Simulation summary

Compound; Symmetry; Case; Method; Remark; Result; observed
Al; -; -; r2SCAN; -; N(E) within ~0.4 eV of E_F 0.388 states/eV per atom; -
body-centered cubic Rb; -; at 6 GPa; LDA; -; volume per atom 42.4 A^3/atom; Rb (Im-3m) at ambient pressure: volume = 88.70 Å³/atom (90 K, diffraction)
CaAlSiH; P3m1; (0001) plane strained biaxially by -3%; LDA; -; hole effective mass (harmonic mean over directions) 0.285 mₑ; -
rutile-type IrO2; -; -; PET-OMAD-S (machine-learned potential); -; bulk modulus B 287 GPa; -
W2RhAl5; P4/mmm; -; PBE; -; N(E) within ~0.2 eV of E_F 0.634 states/eV per atom; -
RuNiSi2; P4/mmm; -; PET-OMat-S (machine-learned potential); -; bulk modulus B 208 GPa; -
HfSiO4; I4_1/amd; -; PET-OMAD-S (machine-learned potential); -; "Voigt–Reuss–Hill shear modulus 107.6 GPa; Hill Young's modulus E_H 278.0 GPa; elastic tensor component C11 418.2 GPa; elastic tensor component C12 63.47 GPa; elastic tensor component C13 147.3 GPa; elastic tensor component C33 471.8 GPa"; Young's modulus = 297 GPa (powder, nanoindentation)
ScInAlN3; P3m1; -; WC; doubtful; hole effective mass (harmonic mean over directions) 0.711 mₑ; -
cubic BaF2; Fm-3m; -; PBEsol; doubtful; volume per atom 19.2 A^3/atom; volume = 19.86 Å³/atom (diffraction)
ZnSe; Fm-3m; -; TPSS; doubtful: it includes the strain energy of another functional's geometry; energy difference ΔE with respect to the zincblende phase 244.8 meV atom⁻¹; -
CdPbF4; P4/mmm; -; PBEsol; -; "crystal density 7.335 g/cm³; mean nearest-neighbor separation 2.399 angstrom; average distance from Pb to its 8 nearest neighbors 2.509 angstrom; average distance from Cd to its 8 nearest neighbors 2.377 angstrom"; -
antifluorite Na2S; -; (110) plane strained biaxially by -1.5%; PBEsol; -; "crystal density 1.929 g/cm³; mean nearest-neighbor separation 2.779 angstrom; smallest first-neighbour distance of sulfur 2.779 angstrom; distance from S to its farthest first-shell neighbor 2.810 angstrom; ε_⊥ (normal to the (110) plane) 1.006 %"; unstrained Na2S (Fm-3m): density = 1.856 g/cm³ (293 K)